r2SCAN predicts that AgGdCuI<sub>5</sub> (Cc) (remark: the magnetic order is undecided) has a maximum magnetic moment on an individual atom of 7.00 Bohr magnetons, a magnetisation μ<sub>0M</sub> of 0.28 T and a lowest energy among non-FM spin configurations, referenced to FM of 0.0 meV per magnetic atom.
r2SCAN+U gives Mn<sub>2</sub>VSbO<sub>6</sub> (P1) a maximum magnetic moment on an individual atom of 4.17 Bohr magnetons, a magnetisation μ<sub>0M</sub> of 0.20 T and a lowest energy among non-FM spin configurations, referenced to FM of -9.3 meV per magnetic atom.
r2SCAN+U predicts that LiNiScAsO<sub>6</sub> (R3) (remark: the magnetic order is undecided) has a maximum magnetic moment on an individual atom of 0.97 Bohr magnetons, a magnetisation μ<sub>0M</sub> of 0.12 T and a lowest energy among non-FM spin configurations, referenced to FM of 0.1 meV per magnetic atom.
r2SCAN+U gives MnSi(BO<sub>3</sub>)<sub>2</sub> (R-3) a maximum magnetic moment on an individual atom of 4.35 Bohr magnetons, a magnetisation μ<sub>0M</sub> of 0.00 T and a lowest energy among non-FM spin configurations, referenced to FM of -1 meV per magnetic atom.
r2SCAN+U gives La<sub>2</sub>FeRhO<sub>6</sub> (R-3) a maximum magnetic moment on an individual atom of 3.92 Bohr magnetons, a magnetisation μ<sub>0M</sub> of 0.00 T and a lowest energy among non-FM spin configurations, referenced to FM of -16 meV per magnetic atom.
r2SCAN predicts that FeVN<sub>2</sub> (P6<sub>3</sub>/mmc) has a maximum magnetic moment on an individual atom of 3.36 Bohr magnetons and a magnetisation μ<sub>0M</sub> of 1.31 T.
PBE predicts that Ba<sub>2</sub>LuRuO<sub>6</sub> (Fm-3m) has a maximum magnetic moment on an individual atom of 1.43 Bohr magnetons, a magnetisation μ<sub>0M</sub> of 0.00 T and a lowest energy among non-FM spin configurations, referenced to FM of -79 meV per magnetic atom. Measurements on it find an ordered moment of 2.43 μB (for Ru, with the magnetic form factor of Zr⁺, at 5 K, by neutron diffraction, on a powder).
r2SCAN+U+rVV10 predicts that PbFeU<sub>6</sub>O<sub>16</sub> (Fm-3m) (remark: the magnetic order is undecided) has a maximum magnetic moment on an individual atom of 3.64 Bohr magnetons, a magnetisation μ<sub>0M</sub> of 0.15 T, a magnitude of the spin polarization at the Fermi level of 100 % and a lowest energy among non-FM spin configurations, referenced to FM of -4 meV per magnetic atom.
r2SCAN+rVV10 gives LiFeSe<sub>2</sub> (Pna2<sub>1</sub>) a maximum magnetic moment on an individual atom of 3.49 Bohr magnetons, a magnetisation μ<sub>0M</sub> of 0.00 T and a lowest energy among non-FM spin configurations, referenced to FM of -451 meV per magnetic atom.
r2SCAN+U predicts that KMnBO<sub>3</sub> (P2<sub>1</sub>3) has a maximum magnetic moment on an individual atom of 4.26 Bohr magnetons, a magnetisation μ<sub>0M</sub> of 0.00 T and a lowest energy among non-FM spin configurations, referenced to FM of -36 meV per magnetic atom.
r2SCAN gives Cu<sub>3</sub>Fe<sub>4</sub>ThO<sub>12</sub> (Im-3) a maximum magnetic moment on an individual atom of 3.55 Bohr magnetons, a magnetisation μ<sub>0M</sub> of 0.87 T and a magnitude of the spin polarization at the Fermi level of 85 %.
r2SCAN+U predicts that Rb2NiF5 (P4/mmm) has a maximum magnetic moment on an individual atom of 0.91 Bohr magnetons, a magnetisation μ<sub>0M</sub> of 0.00 T and a lowest energy among non-FM spin configurations, referenced to FM of -73.4 meV per magnetic atom.
r2SCAN predicts that manganese fluorotitanate (MnTiF<sub>6</sub>) (R-3) has a maximum magnetic moment on an individual atom of 4.20 Bohr magnetons, a magnetisation μ<sub>0M</sub> of 0.00 T and a lowest energy among non-FM spin configurations, referenced to FM of -3 meV per magnetic atom.
r2SCAN+U gives Cs<sub>2</sub>NiPdF<sub>8</sub> (P4/mmm) a maximum magnetic moment on an individual atom of 1.61 Bohr magnetons, a magnetisation μ<sub>0M</sub> of 0.00 T and a lowest energy among non-FM spin configurations, referenced to FM of -34.9 meV per magnetic atom.
r2SCAN+rVV10 gives nickel(II) hexacyanoplatinate(IV) (NiPt(CN)<sub>6</sub>) (Fm-3m) a maximum magnetic moment on an individual atom of 1.68 Bohr magnetons, a magnetisation μ<sub>0M</sub> of 0.00 T and a lowest energy among non-FM spin configurations, referenced to FM of -2 meV per magnetic atom.
r2SCAN gives Mn5Co3As4 (Pm) a maximum magnetic moment on an individual atom of 3.84 Bohr magnetons, a magnetisation μ<sub>0M</sub> of 0.70 T, a magnitude of the spin polarization at the Fermi level of 74 % and a lowest energy among non-FM spin configurations, referenced to FM of -49 meV per magnetic atom.
r2SCAN+U predicts that monocalcium ferrite (CaFe<sub>2</sub>O<sub>4</sub>) (P-6) has a maximum magnetic moment on an individual atom of 3.96 Bohr magnetons, a magnetisation μ<sub>0M</sub> of 0.00 T and a lowest energy among non-FM spin configurations, referenced to FM of -106 meV per magnetic atom. Experimentally, CaFe2O4 (Pnma) has an ordered moment of 4 μB (for Fe, 4.2 K).
r2SCAN gives Co4Si (R-3m) a maximum magnetic moment on an individual atom of 1.89 Bohr magnetons, a magnetisation μ<sub>0M</sub> of 1.40 T, a magnitude of the spin polarization at the Fermi level of 58 % and a lowest energy among non-FM spin configurations, referenced to FM of 86 meV per magnetic atom.
r2SCAN gives Nb<sub>2</sub>Co<sub>4</sub>GaGe (P4/mmm) a maximum magnetic moment on an individual atom of 1.32 Bohr magnetons, a magnetisation μ<sub>0M</sub> of 0.56 T, a magnitude of the spin polarization at the Fermi level of 95 % and a lowest energy among non-FM spin configurations, referenced to FM of 148 meV per magnetic atom.
r2SCAN gives Ti<sub>4</sub>PtBi<sub>2</sub> (I4/mcm) a maximum magnetic moment on an individual atom of 0.78 Bohr magnetons, a magnetisation μ<sub>0M</sub> of 0.32 T, a magnitude of the spin polarization at the Fermi level of 98 % and a lowest energy among non-FM spin configurations, referenced to FM of 16 meV per magnetic atom.
r2SCAN+U gives Li4Fe3RuO8 (R-3m) a maximum magnetic moment on an individual atom of 3.94 Bohr magnetons, a magnetisation μ<sub>0M</sub> of 1.28 T, a magnitude of the spin polarization at the Fermi level of 100 % and a lowest energy among non-FM spin configurations, referenced to FM of 17 meV per magnetic atom.
r2SCAN+rVV10 predicts that Rb<sub>3</sub>NiO<sub>2</sub> (P4<sub>2</sub>/mnm) (remark: the magnetic order is undecided) has a maximum magnetic moment on an individual atom of 0.82 Bohr magnetons, a magnetisation μ<sub>0M</sub> of 0.08 T and a lowest energy among non-FM spin configurations, referenced to FM of 0.0 meV per magnetic atom.
r2SCAN+U predicts that perovskite lanthanum titanium trioxide (Pnma) has a maximum magnetic moment on an individual atom of 0.65 Bohr magnetons, a magnetisation μ<sub>0M</sub> of 0.00 T and a lowest energy among non-FM spin configurations, referenced to FM of -7 meV per magnetic atom. In experiments on LaTiO3 (Pnma), the ordered moment is 0.45 μB (orthorhombic distorted perovskite, for Ti). In experiments on LaTiO3 (phase not stated), the saturation moment per atom is 0.0014 μB (4.2 K, weak ferromagnet).
PBE predicts that CuV<sub>2</sub>O<sub>4</sub> (Fd-3m) has a maximum magnetic moment on an individual atom of 1.04 Bohr magnetons, a magnetisation μ<sub>0M</sub> of 0.00 T, a magnitude of the spin polarization at the Fermi level of 0.0 % and a lowest energy among non-FM spin configurations, referenced to FM of -7 meV per magnetic atom.